Calculated properties

In the lab, LaCuS2 (P21/c) at ambient pressure shows a volume of 20.70 Å³/atom (diffraction). LaCuS2 (P3m1) (at 1 GPa) was studied in r²SCAN, where its mean atomic volume equals 22 A^3/atom.
zincblende BeS was studied in PET-OMat-S (machine-learned potential), where its mean atomic volume equals 15 A^3/atom.